Calculated properties

- Zr2BBr2 (space group R-3m): r²SCAN+rVV10 volume 21.0 Å³ per atom
- EuPu2H8 (space group Immm): r2SCAN meta-GGA volume 10.5 Å³ per atom
- Na2PtIr2S6 (space group C2/m): r2SCAN meta-GGA volume 19.5 Å³ per atom
- RbNaCa2I6 (space group R3): r²SCAN+rVV10 volume 41.8 Å³ per atom
- Rb2MoBrCl6 (space group P1): r²SCAN+U+rVV10 volume 31.2 Å³ per atom
- FeRu5Ga4 (space group P4/mmm): r2SCAN meta-GGA volume 13.4 Å³ per atom
- C7H7BBr2O4 (space group P-1): r²SCAN+rVV10 volume 11.9 Å³ per atom; vs observed: volume 12.70 Å³/atom (293 K, diffraction)
- LiLuPdSi (space group F-43m): r2SCAN meta-GGA volume 15.9 Å³ per atom
- Ba5Eu (space group Cmmm): r2SCAN meta-GGA volume 63.0 Å³ per atom
- HoPaSi2O8 (space group I-4m2): r2SCAN meta-GGA volume 12.2 Å³ per atom
- BaMgRh2 (space group R-3m): r2SCAN meta-GGA volume 25.0 Å³ per atom
- MoO2Te (space group P-1): r²SCAN+U volume 15.4 Å³ per atom